At the optB86b-vdW level, L21 Ni2MnGa shows a lattice constant a of 5.759 Å. In the lab, Ni2MnGa (Fm-3m) shows a = 5.78 Å (austenite).

According to r2SCAN meta-GGA, Zr2Co (I4/mcm, tetragonal) has a formation energy of -0.2 eV/atom. In experiments on it, the formation enthalpy is -79.19 kJ/mol, or -0.2736 eV/atom (298 K, direct synthesis calorimetry).

According to r2SCAN meta-GGA, X2 phase Y2SiO5 has an electronic permittivity of 3.30. Measurements on Y2SiO5 (C2/c) find an electronic permittivity of 3.11 (least principal value, infrared generalized ellipsometry).

At the vdW-DF-cx level, Heusler Ru2MnGa shows a lattice constant a of 5.927 Å. Measurements on Ru2MnGa (Fm-3m) find a = 5.992 Å (L21, 298 K).